HSE run on Li3BiZn2O6 [C2/m] finished: computed minimum direct energy gap = 3.21 eV, computed band gap with SOC = 3.14 eV, computed direct band gap with SOC = 3.24 eV
r²SCAN run on ordered K0.5Na1.5AuAs [Pm, no. 6] finished: computed minimum direct energy gap = 0.93 eV, computed band gap with SOC = 0.61 eV
HSE run on BaRh(SO4)2 [P-1] finished: computed minimum direct energy gap = 3.65 eV
HSE run on Ce2 Mn1 Rb3 S6 [C2/m, no. 12] finished: computed minimum direct energy gap = 0.47 eV
HSE run on C10H8CdN2O4S [P-421m, no. 113] finished: computed minimum direct energy gap = 3.40 eV, computed band gap with SOC = 3.40 eV
HSE run on C15H12N2OS [P-1] finished: computed minimum direct energy gap = 2.74 eV, computed band gap with SOC = 2.35 eV
HSE run on BiCu(PO4)2 [P21/m] finished: computed minimum direct energy gap = 0.84 eV, computed band gap with SOC = 0.80 eV
HSE run on Li4 N6 Si2 Sr3 [C2/m, no. 12] finished: computed minimum direct energy gap = 3.24 eV, computed band gap with SOC = 3.21 eV
HSE run on SrPbS2 [P4/mmm] finished: computed minimum direct energy gap = 1.34 eV, computed band gap with SOC = 0.61 eV, computed direct band gap with SOC = 0.61 eV
HSE run on Cm2PoO2 [I4/mmm] finished: computed minimum direct energy gap = 1.86 eV
HSE run on ordered GdAgSe0.5S1.5 [Cm, no. 8] finished: computed minimum direct energy gap = 2.03 eV
HSE run on Br6 Ce1 Cu1 [C2/m, no. 12] finished: computed minimum direct energy gap = 1.95 eV
HSE run on C4H12AgCsN2O8S4 [C2/c, no. 15] finished: computed minimum direct energy gap = 6.00 eV, computed band gap with SOC = 5.89 eV
HSE run on Cs3 F8 U1 [P63mc, no. 186] finished: computed minimum direct energy gap = 3.82 eV
HSE run on Tl2Mn3Cl8 [C2/m] finished: computed minimum direct energy gap = 4.82 eV, computed band gap with SOC = 4.48 eV
GW (G0W0 from HSE06) run on O8 Ru1 Ti3 [Immm, no. 71] finished: computed minimum direct energy gap = 1.87 eV, quasiparticle residue at the top of the valence band = 0.75, CBM quasiparticle weight Z = 0.76
HSE run on Br6 Ge1 Li2 Mg1 [R3, no. 146] finished: computed minimum direct energy gap = 4.26 eV, computed band gap with SOC = 4.06 eV
HSE run on Co3CrO8 [C2/m] finished: computed minimum direct energy gap = 2.12 eV
HSE run on Ca2AgSbS4 [Fmm2] finished: computed minimum direct energy gap = 1.49 eV, computed band gap with SOC = 1.42 eV, computed direct band gap with SOC = 1.42 eV
HSE run on Cl1 Na3 O4 W1 [P4/nmm, no. 129] finished: computed minimum direct energy gap = 6.30 eV, computed band gap with SOC = 6.26 eV, computed direct band gap with SOC = 6.30 eV
HSE run on manganese(II) bromide [P-3m1, no. 164] finished: computed minimum direct energy gap = 4.29 eV [expt.: MnBr2 (P-3m1): band gap = 4.4 eV (film, 1 layer, 1.7 K, scanning tunnelling spectroscopy)]
r²SCAN+rVV10 run on Cs2 Se5 Sn2 [C2/c, no. 15] finished: computed minimum direct energy gap = 1.42 eV, computed band gap with SOC = 1.27 eV
HSE run on Ag1 O8 Ta3 [Ibam, no. 72] finished: computed minimum direct energy gap = 3.71 eV, computed band gap with SOC = 3.67 eV, computed direct band gap with SOC = 3.67 eV
HSE run on K1 O12 Pu3 Rb4 [Im-3m, no. 229] finished: computed minimum direct energy gap = 2.49 eV